Simulation summary

With PBEsol+D3(BJ), we obtain for orthorhombic CsCNS (space group Pnma) ([010], [001] shear strain component = +1.2%) (remark: doubtful) a directional harmonic mean hole mass ⟨1/mh*⟩⁻¹ of 2.761 m_e.

With SevenNet-0 (machine-learned potential), we obtain for orthorhombic NiSi (space group Pmmn) (+3.6% biaxial strain in (010), no Poisson relaxation) (remark: doubtful: it relaxed to a cell whose proportions differ from the given one's by over 8%; without LO-TO splitting) a maximum zone-center phonon frequency (no LO-TO splitting) of 350 1/cm. Measurements on NiSi (Pnma) find a highest zone-centre phonon of 398 cm⁻¹ (film, Raman scattering at room temperature).